DFT results

| Compound | Space group | System | Method | Result | observed |
|---|---|---|---|---|---|
| Li2HfMoO6 | R3 | Nb replacing Mo, 1 out of 4 | DFT-PBEsol | lattice constant a 5.156 Å; lattice constant c 13.86 Å; mean distance from the doped site to its 6 nearest neighbours 1.984 Å; change in volume per atom 0.875 % | - |
| ScRu | R-3m | - | DFT-PBE | lattice constant a 4.546 Å; lattice constant c 5.561 Å; density 7.309 g/cm³; mean distance to the nearest neighbour 2.780 Å; mean distance from Ru to its 8 nearest neighbours 2.783 Å | ScRu (B2, Pm-3m): density = 7.4 g/cm³ |
| S | P3221 | Se substituting for S, 1 in 27 | DFT-PBE | lattice constant a 5.174 Å; lattice constant c 4.427 Å; mean distance from the doped site to its 2 nearest neighbours 2.231 Å; change in volume per atom -0.024 % | - |
| beta-titanium trichloride | - | Zr replacing Ti, Zr doping level: 25% | PBE+D3(BJ) | lattice constant a 6.224 Å; lattice constant c 5.750 Å; mean distance from the doped site to its 6 nearest neighbours 2.504 Å; change in volume per atom 3.362 % | - |
| Cu4SnAs10 | R3m | - | DFT-PBE | lattice constant a 7.917 Å; lattice constant c 19.26 Å | - |
| SnHf2SiO8 | Imm2 | - | DFT-PBEsol | lattice constant a 6.641 Å; lattice constant b 6.542 Å; lattice constant c 6.170 Å; density 7.828 g/cm³; mean distance to the nearest neighbour 1.908 Å; mean distance from Hf to its 6 nearest neighbours 2.066 Å | - |
| ordered ZnS0.5Se0.5 | Cm | - | DFT-PBEsol | lattice constant a 12.88 Å; lattice constant b 3.885 Å; lattice constant c 6.730 Å; density 4.844 g/cm³; mean distance to the nearest neighbour 2.349 Å; β of the conventional cell 100.1 ° | - |
| 2H-AgInO2 | P63/mmc | Ge substituting for In, 1 in 8 | DFT-PBE | lattice constant a 3.306 Å; lattice constant c 12.77 Å; mean distance from the doped site to its 6 nearest neighbours 2.004 Å; change in volume per atom -1.691 % | - |
| NiSnAs2 | R3m | - | DFT-PBE | lattice constant a 3.988 Å; lattice constant c 20.47 Å; density 5.781 g/cm³; mean distance to the nearest neighbour 2.412 Å; shortest distance between two atoms 2.316 Å | - |
| HfTa2Mo2C5 | C2/m | - | DFT-PBE | lattice constant a 10.55 Å; lattice constant b 3.142 Å; lattice constant c 7.737 Å; density 11.80 g/cm³; mean distance to the nearest neighbour 2.178 Å; β of the conventional cell 119.6 ° | - |
| aluminum (Al) | - | - | DFT-PBEsol | lattice constant a 4.015 Å; density 2.768 g/cm³; mean distance to the nearest neighbour 2.839 Å; shortest distance between two atoms 2.839 Å | a = 4.05 Å (fcc, 298 K, X-ray diffraction), density = 2.699 g/cm³ (298 K, hard drawn) |
| CoIr2Si6 | P-3m1 | As replacing Si (next to 4 Ir and 6 Si), 1 out of 24 | DFT-PBE | lattice constant a 3.957 Å; lattice constant c 9.837 Å; mean distance from the doped site to its 10 nearest neighbours 2.749 Å; change in volume per atom 0.735 % | - |
| ordered Hf0.5Ti0.5O2 | I41/amd | - | DFT-PBE | lattice constant a 6.797 Å; lattice constant c 6.405 Å; density 6.517 g/cm³; mean distance to the nearest neighbour 1.860 Å; shortest distance between two atoms 1.810 Å | Hf0.5Ti0.5O2 (Pbcn): density = 7.21 g/cm³ |
| In4Se3S | P3m1 | - | PBE+D3(BJ) | lattice constant a 3.999 Å; lattice constant c 16.48 Å | - |
| palladium(II) selenide (PdSe) | P63/mmc | - | DFT-PBE | lattice constant a 3.878 Å; lattice constant c 5.766 Å; density 8.199 g/cm³; mean distance to the nearest neighbour 2.663 Å; shortest distance between two atoms 2.663 Å | PdSe (P42/m): density = 7.8 g/cm³ |
| TaNb2W4Al | P4/mmm | - | DFT (r2SCAN) | lattice constant a 4.572 Å; lattice constant c 6.354 Å | - |
| TiTa2Si6 | C222 | - | DFT-PBE | lattice constant a 4.770 Å; lattice constant b 8.292 Å; lattice constant c 6.597 Å; density 7.360 g/cm³; mean distance to the nearest neighbour 2.572 Å; shortest distance between two atoms 2.554 Å | - |
| ordered Hf0.5Ti0.5Te2 | P-3m1 | Ta replacing Hf, 1 out of 4 | PBE+D3(BJ) | lattice constant a 3.760 Å; lattice constant c 12.93 Å; mean distance from the doped site to its 6 nearest neighbours 2.812 Å; change in volume per atom -1.605 % | - |
| Nb3B2 | P4/mbm | C replacing B, 1 out of 12 | DFT (r2SCAN) | lattice constant a 6.187 Å; lattice constant c 3.293 Å; mean distance from the doped site to its nearest neighbour 1.786 Å; change in volume per atom -0.557 % | - |
| CoAgCu2 | P-6m2 | - | DFT-PBEsol | lattice constant a 2.617 Å; lattice constant c 8.516 Å; density 9.665 g/cm³; mean distance to the nearest neighbour 2.522 Å; shortest distance between two atoms 2.490 Å | - |
| kesterite CZTS | - | Li replacing Zn, 1 out of 4 | DFT-PBEsol | lattice constant a 5.360 Å; lattice constant c 10.82 Å; mean distance from the doped site to its 4 nearest neighbours 2.359 Å; change in volume per atom -0.063 % | - |
| cubic perovskite cesium cadmium fluoride | Pm-3m | In replacing Cd, 1 out of 7 | DFT-PBEsol | lattice constant a 4.478 Å; change in volume per atom 1.050 % | - |
| niggliite (PtSn) | - | - | DFT (r2SCAN) | lattice constant a 4.141 Å; lattice constant c 5.481 Å; density 12.81 g/cm³; mean distance to the nearest neighbour 2.748 Å; shortest distance between two atoms 2.740 Å | a = 4.111, c = 5.446 Å (niggliite), density = 13.18 g/cm³ (niggliite, nickeline group) |
| defect chalcopyrite CdGa2S4 | I-4 | - | DFT-PBEsol | lattice constant a 5.519 Å; lattice constant c 10.19 Å | a = 5.577, c = 10.08 Å (thiogallate) |
| TaSb2 | C2/m | - | DFT-PBEsol | lattice constant a 10.24 Å; lattice constant b 3.634 Å; lattice constant c 8.284 Å; density 10.61 g/cm³; mean distance to the nearest neighbour 2.840 Å; β of the conventional cell 120.4 ° | a = 10.225, b = 3.646, c = 8.295 Å (monoclinic, powder XRD, on the paper's own axes) |
| InGa2P3 | I-4m2 | - | DFT-PBEsol | lattice constant a 3.937 Å; lattice constant c 16.85 Å | - |
| Fe3Ni2 | Fmmm | - | DFT-PBEsol | lattice constant a 3.044 Å; lattice constant b 3.758 Å; lattice constant c 18.91 Å; density 8.751 g/cm³; mean distance to the nearest neighbour 2.400 Å; shortest distance between two atoms 2.393 Å | - |
| TaMoSe4 | P-6m2 | I replacing Se (next to 3 Mo), 1 out of 16 | PBE+D3(BJ) | lattice constant a 3.364 Å; lattice constant c 12.62 Å; mean distance from the doped site to its 3 nearest neighbours 2.745 Å; change in volume per atom 0.537 % | - |
| TaWSe4 | Cm | - | PBE+D3(BJ) | lattice constant a 12.66 Å; lattice constant b 3.358 Å; lattice constant c 5.821 Å; density 9.247 g/cm³; mean distance to the nearest neighbour 2.551 Å; β of the conventional cell 98.90 ° | W0.50Ta0.50Se2 (alloy, CdCl2 type, R-3m): density = 8.999 g/cm³ (powder, X-ray density) |
| SnBiSbTe4 | - | free-standing 2D crystal | DFT-PBE | lattice constant a 4.401 Å; height between the outermost atoms 11.21 Å | - |
| In3PAs2 | P3m1 | - | DFT-PBE | lattice constant a 4.322 Å; lattice constant c 10.59 Å | - |
| C | Ia-3 | B substituting for C, 1 in 32 | DFT (r2SCAN) | lattice constant a 4.485 Å; mean distance from the doped site to its 4 nearest neighbours 1.633 Å; change in volume per atom 0.839 % | - |